crystal  space group  system  method  remark  result  experimental value
monoclinic Cd₂Zn₂S₃Se  Cm  -  SevenNet-l3i5 (machine-learned potential)  -  V/N 24.1 Å³/atom  -
alpha-quartz GeO₂  P3₁21  [112̄0] axis strained uniaxially by +1.5%  GGA-PBE  -  V/N 14.5 Å³/atom  unstrained GeO2 (P3221): volume = 13.53 Å³/atom (diffraction)
InGa2P3  Cmc21  -  GGA-PBE  -  reciprocal of the direction-averaged inverse hole effective mass 0.210 m0  -
cubic LaBiAl₂O₆  Fm3̄m  -  GGA-PBE  -  calculated direct gap Eg,dir 2.266 eV  -
tetragonal Ga₄AlSb₅  I4̄m2  -  DFT-LDA  -  stiffness matrix element C13 40.03 GPa; stiffness matrix element C33 88.08 GPa; stiffness matrix element C44 42.59 GPa; Voigt-Reuss-Hill Poisson ratio ν_VRH 0.247; estimated Vickers hardness (empirical correlation) 5.148 GPa; longitudinal sound velocity vl (polycrystalline) 4.319 km/s  -
gamma-Si₃N₄  -  -  HSE06@PBE  -  calculated direct gap Eg,dir 4.858 eV  band gap = 4.8 eV (c (cubic))
rhombohedral Zn₃GeO₄  R3m  biaxially strained by +1% in the (0001) plane  DFT-LDA  doubtful  reciprocal of the direction-averaged inverse hole effective mass 2.855 m0  -
cubic Sc₃LuN  Pm3̄m  -  GGA-PBE  without LO-TO splitting  highest Γ-point phonon frequency 301 cm⁻¹  -
WMo2S6  P3m1  +1% uniaxial strain along [11-20]  PBE+D3(BJ)  -  V/N 17.3 Å³/atom  -
Sn3GeO8  C2/m  -  GGA-PBE  -  formation energy from the elements -1.61 eV per atom  -
beta-NiZn  Pm-3m  -  GGA-PBE  -  V/N 12.0 Å³/atom  volume = 12.30 Å³/atom (diffraction)
monoclinic CaGa₄O₇  C2/c  biaxially strained by -2% in the (001) plane  GGA-PBE  -  unit-cell parameter a 13.01 Å; cell length b 9.038 Å; unit-cell parameter c 5.749 Å; ρ 4.359 g cm⁻³; mean NN distance 1.878 Å; smallest first-neighbour distance of calcium 2.276 Å  -
cubic LiMgPdSn  F4̄3m  -  r²SCAN  -  average DOS within approximately ±0.2 eV of the Fermi level 0.258 states/eV per atom; mean Fermi velocity ⟨vF⟩ 10.15 10⁵ m/s  -
orthorhombic LaHf₂Zr  Pmm2  -  GGA-PBE  -  average DOS within approximately ±0.2 eV of the Fermi level 1.179 states/eV per atom; mean Fermi velocity ⟨vF⟩ 2.435 10⁵ m/s; G_Hill 26.49 GPa; Hill Young's modulus EH 69.90 GPa; Voigt-Reuss-Hill Poisson ratio ν_VRH 0.319; longitudinal sound velocity vl (polycrystalline) 3.261 km/s  -
Zr3HfO8  P-4m2  -  GGA-PBEsol  -  calculated direct gap Eg,dir 4.097 eV  -
orthorhombic Mn₂Fe₃Co₃  Pmm2  -  r²SCAN  -  magnetic moment 2.38 μB per atom  -